- CsTlClF₂ (Imm2): PET-MAD-S 1.6 (machine-learned potential) (remark: without LO-TO splitting) ω_max(Γ) 401 cm-1
- MgAg₂ (Cmcm), external pressure of 8 GPa: MACE-MPA-0 (machine-learned potential) (remark: without LO-TO splitting) ω_max(Γ) 272 cm-1
- ordered GaP₀.₅As₀.₅ (Pmn2₁), biaxially strained by +2% in the (001) plane, cell otherwise fixed: GFN1-xTB (tight binding) (remark: without LO-TO splitting) ω_max(Γ) 301 cm-1
- Al₂O₃ (R3m): r²SCAN (remark: without LO-TO splitting) ω_max(Γ) 876 cm-1 [measured: Al2O3 (corundum, R-3c): highest zone-centre phonon 751 cm⁻¹ (ceramic, Raman backscattering)]